Calculated properties

compound  symmetry  case  experiment  functional  remark  result
TiWO5  Pmn21  -  -  PBE  -  volume per atom 13.4 Å^3/atom
TaAlBa2O6  P4/mmm  -  -  PBE  doubtful  electron effective mass m* 0.43 m_e
Cd2STe  R3m  -  -  PBE  -  ρ 5.157 g/cm³; average nearest-neighbour interatomic distance 2.645 Å; length of lattice vector a 4.434 Å; length of lattice vector c 21.82 Å; mean distance between the cadmium site and the 4 closest atoms 2.725 Å
CdI2  -  nanosheet, in-plane ε_xx = ε_yy = -0.8%  -  MS2  -  calculated minimum vertical band gap 3.039 eV
In2AsP  P3m1  +2% biaxial strain in the (0001) plane, other dimensions held  -  B3PW91  -  calculated minimum vertical band gap 0.807 eV
ordered Ge0.5Si2.5N4  Pm  under biaxial strain of -2.4% in the (010) plane, other dimensions fixed  -  SevenNet-0+D3(BJ) (machine-learned potential)  -  energy difference ΔE with respect to the unstrained lattice 22.85 meV per atom; average in-plane stress (tensile positive) -14.83 GPa
2H-CuAlO2  P63/mmc  -  CuAlO2 (delafossite, R-3m): highest zone-centre phonon = 767 cm⁻¹ (powder, Raman spectroscopy)  PBE  without LO-TO splitting  highest-frequency Γ mode without LO–TO splitting 814 cm⁻¹
CdSiSe2  P-6m2  uniaxial strain ∥ [0001]: -2%  -  LDA  -  density of states within about 0.2 eV of the Fermi energy 0.297 states/eV per atom; energy difference ΔE with respect to the unstrained lattice 2.071 meV per atom; axial stress under uniaxial loading (tensile positive) -1.122 GPa
RbC8  P6/mmm  ε_biax = +2% in the (0001) plane  -  PBE  -  density of states within about 0.2 eV of the Fermi energy 0.246 states/eV per atom; average in-plane stress (tensile positive) 11.46 GPa
AlFeLa2O6  P4/mmm  at 3 gigapascals  -  RPBE  doubtful  maximum site-projected spin moment 2.396 μ_B
MgCdZn2O4  Cm  -3% uniaxial strain along [010]  -  PW91  -  energy difference ΔE with respect to the unstrained lattice 3.862 meV per atom; axial stress under uniaxial loading (tensile positive) -3.053 GPa
TaN  I41md  -  TaN (phase not stated): bulk modulus = 288 GPa  PBEsol  -  bulk modulus K 363 GPa
In2ScYN4  Pmmm  uniaxial strain ∥ [001]: +2%  -  PET-MAD-S 1.6 (machine-learned potential)  -  volume per atom 13.0 Å^3/atom
ZrSnSr2O6  Fm-3m  -  -  PBEsol  -  calculated band-gap energy 4.21 eV
ZrNbSi2  Pmmm  at 7.5 GPa  -  LDA (VWN)  -  density of states within about 0.2 eV of the Fermi energy 0.550 states/eV per atom
ordered Sc0.5Al0.5N  P3m1  uniaxial strain ∥ [11-20]: -1.2%  -  PBEsol  doubtful  electron effective mass m* 0.81 m_e
ScB5N6  R32  at 0.5 gigapascals  -  PBE+D3(BJ)  -  electron effective mass m* 0.67 m_e
ordered Cs0.5Li0.5TaO3  Pmm2  -  -  PBEsol  doubtful  electron effective mass m* 0.61 m_e
GeSiN2O  Cc  +3% biaxial strain in the (010) plane  -  PBEsol+D3(BJ)  -  calculated minimum vertical band gap 3.288 eV
rutile GeO2  -  uniaxial strain ∥ [100]: -1.6%  unstrained GeO2 (P42/mnm): volume = 9.20 Å³/atom (diffraction)  SevenNet-l3i5 (machine-learned potential)  -  volume per atom 9.7 Å^3/atom
Cu2PtCo  Pmmm  with the lattice vectors of CoPtNi2  -  PBEsol  -  average nearest-neighbour interatomic distance 2.478 Å; mean distance between the copper site and the 12 closest atoms 2.551 Å
Al3In3N5P  P3m1  -  -  PBE  -  ρ 5.038 g/cm³; average nearest-neighbour interatomic distance 2.064 Å; length of lattice vector a 3.402 Å; length of lattice vector c 17.31 Å; average distance from the In site to its first coordination shell 2.153 Å
PbCdMg10  P-62m  -  -  LAK  doubtful: it includes the strain energy of another functional's geometry  formation energy 0.01 eV/atom
PdPtS4  -  nanosheet, in-plane ε_xx = ε_yy = +3%  -  PBE  -  calculated minimum vertical band gap 1.005 eV